Simulation summary

formula; space group; case; experiment; theory; remark; result
CsK2ScV2O8; P-3m1; -; -; PBE; -; "unit-cell edge length a 5.867 angstrom; lattice constant c 7.853 angstrom; density 3.447 g cm⁻³; ⟨d_NN⟩ 2.001 angstrom; minimum first-shell coordination distance d_min of Cs 3.211 angstrom; longest Cs bond length in the first coordination shell 3.416 angstrom"
zincblende magnesium sulphide; -; -; MgS (Fm-3m): volume = 17.61 Å³/atom (diffraction); PBEsol; -; V/N 23 Å³/atom
HfSi3C2Ge2; Pm; -; -; PET-OMat-S (machine-learned potential); -; lowest optical-branch frequency at the BZ center (negative for an imaginary mode) 53.31 cm⁻¹
ordered W0.5Mo0.5O3; P4mm; -; -; RPBE; -; calculated energy band gap 0.3 eV
ordered Ge0.1Si0.9; Cm; -; -; HSE06@PBE; -; calculated energy band gap 1.1 eV
ordered InTe0.5Se0.5; R3m; -; -; PET-OMat-S+D3(BJ) (machine-learned potential); -; V/N 32 Å³/atom
KLaTi2O6; P4/mmm; +2.4% biaxial strain in the (001) plane; -; HSE06; -; calculated smallest direct gap 3.438 eV
ordered GaP0.25As0.5Sb0.25; Pmm2; -; -; PBE; -; formation energy -0.3 eV/atom
CaZrMn2Co2; Imm2; +1% biaxial strain in the (001) plane; -; SevenNet-l3i5 (machine-learned potential); -; V/N 15 Å³/atom
In4NPAs2; P-42m; at 2 GPa; -; PBEsol; -; V/N 23 Å³/atom
CdMnSe2; Pm; +3% biaxial strain in the (100) plane; -; LDA; -; "highest spin magnetic moment among all atomic sites 4.531 Bohr magnetons; strain-induced change in total energy 12.30 meV/atom; avg. in-plane stress (+ = tension) 2.612 GPa"
rocksalt germanium monoselenide; -; -; GeSe (Pnma): volume = 22.57 Å³/atom (diffraction); LDA; -; V/N 21 Å³/atom
Sr2MnO3; Immm; -; -; SevenNet-0 (machine-learned potential); -; B_0 76 GPa
ordered Zr0.25Ti0.75GeSi; C2; -; -; PET-OMat-S (machine-learned potential); -; V/N 16 Å³/atom
ordered AlTe0.25Se0.25S0.5; P3m1; -; -; optB86b-vdW; -; electron effective mass 0.75 m₀
Ba2ZrPbO6; Fm-3m; -3% biaxial strain in the (001) plane, other dimensions held; -; PBEsol; doubtful; electron effective mass 0.36 m₀